First-principles data

Calculations on CsLuCl2Br2 (R3m) (at 2 GPa) with DFT-r2SCAN yield a lattice constant a of 4.987 Å, a lattice constant c of 26.31 Å, a density of 4.735 g/cm³, a mean distance to the nearest neighbour of 2.830 Å, a shortest distance from Lu to its first shell of neighbours of 2.550 Å and a longest distance from Lu to its first shell of neighbours of 2.934 Å.
With DFT-HSE06, we obtain for In4AlP4As (R3m) (-1% biaxial strain in the (11-20) plane) a lattice constant a of 4.113 Å, a lattice constant c of 50.26 Å, a density of 4.596 g/cm³, a mean distance to the nearest neighbour of 2.489 Å, a shortest distance from In to its first shell of neighbours of 2.527 Å and a longest distance from In to its first shell of neighbours of 2.611 Å.
Calculations on LaY₃Ag₄O₄ (No. 107) with DFT-r2SCAN yield a lattice constant a of 5.506 Å, a lattice constant c of 15.11 Å, a density of 6.534 g/cm³, a mean distance to the nearest neighbour of 2.452 Å, a shortest distance from Y to its first shell of neighbours of 2.219 Å and a longest distance from Y to its first shell of neighbours of 2.221 Å.
When LaInO3 (orthorhombic perovskite, Pnma) is measured, a = 5.941, b = 8.219, c = 5.725 Å (single crystal, Pnma setting, on the paper's own axes). With DFT-r2SCAN, we obtain for orthorhombic LaInO3 (Pnma) (+2.4% biaxial strain in the (001) plane) a lattice constant a of 6.100 Å, a lattice constant b of 8.456 Å, a lattice constant c of 5.598 Å, a density of 6.940 g/cm³, a mean distance to the nearest neighbour of 2.219 Å and a shortest distance from La to its first shell of neighbours of 2.371 Å.
Calculations on KOsOBr₄ (No. 12) (under uniaxial strain of -2.4% in the [001] direction) with r2SCAN+D3(BJ) yield a lattice constant a of 13.09 Å, a lattice constant b of 3.709 Å, a lattice constant c of 7.506 Å, a density of 5.388 g/cm³, a mean distance to the nearest neighbour of 2.427 Å and a shortest distance from Br to its first shell of neighbours of 2.496 Å.
Calculations on 1T''-VTe₂ (+2% equibiaxial strain in (010)) with r2SCAN+D3(BJ) yield a lattice constant a of 14.59 Å, a lattice constant b of 3.548 Å, a lattice constant c of 9.309 Å, a density of 6.771 g/cm³, a mean distance to the nearest neighbour of 2.626 Å and a shortest distance from V to its first shell of neighbours of 2.556 Å.
With DFT-HSE06, we obtain for K2NaLaF6 (I4/m) (+0.75% biaxial strain in the (001) plane) a lattice constant a of 6.346 Å, a lattice constant c of 9.125 Å, a density of 3.200 g/cm³, a mean distance to the nearest neighbour of 2.390 Å, a shortest distance from K to its first shell of neighbours of 2.775 Å and a longest distance from K to its first shell of neighbours of 2.775 Å.
Calculations on NbAu₆Ag (No. 12) (under uniaxial strain of -1.2% in the [001] direction) with DFT-r2SCAN yield a lattice constant a of 9.076 Å, a lattice constant b of 4.176 Å, a lattice constant c of 8.254 Å, a density of 16.48 g/cm³, a mean distance to the nearest neighbour of 2.861 Å and a shortest distance from Ag to its first shell of neighbours of 2.900 Å.
In the lab, C20H10N2 (P-1) shows a = 3.79, b = 12.861, c = 13.503 Å (100 K, X-ray diffraction, on the paper's own axes). Calculations on C₂₀H₁₀N₂ (No. 2) (at a pressure of 3 GPa) with r2SCAN+D3(BJ) yield a lattice constant a of 3.542 Å, a lattice constant b of 12.07 Å, a lattice constant c of 13.01 Å, a density of 1.669 g/cm³, a mean distance to the nearest neighbour of 1.169 Å and a shortest distance from H to its first shell of neighbours of 1.077 Å.
With HSE06+D3, we obtain for C₇H₈O₂Te (No. 2) (under uniaxial strain of -1.5% in the [010] direction) a lattice constant a of 7.929 Å, a lattice constant b of 7.901 Å, a lattice constant c of 8.093 Å, a density of 2.120 g/cm³, a mean distance to the nearest neighbour of 1.201 Å and a shortest distance from O to its first shell of neighbours of 1.236 Å.
With DFT-r2SCAN, we obtain for NiPd₅Si₃ (No. 119) a lattice constant a of 4.011 Å, a lattice constant c of 16.57 Å, a density of 8.410 g/cm³, a mean distance to the nearest neighbour of 2.414 Å, a shortest distance from Si to its first shell of neighbours of 2.381 Å and a longest distance from Si to its first shell of neighbours of 2.495 Å.
Calculations on TaSn₂PtS₈ (No. 10) (+1% equibiaxial strain in (001)) with r2SCAN+rVV10 yield a lattice constant a of 6.263 Å, a lattice constant b of 3.622 Å, a lattice constant c of 11.49 Å, a density of 5.541 g/cm³, a mean distance to the nearest neighbour of 2.502 Å and a shortest distance from Sn to its first shell of neighbours of 2.555 Å.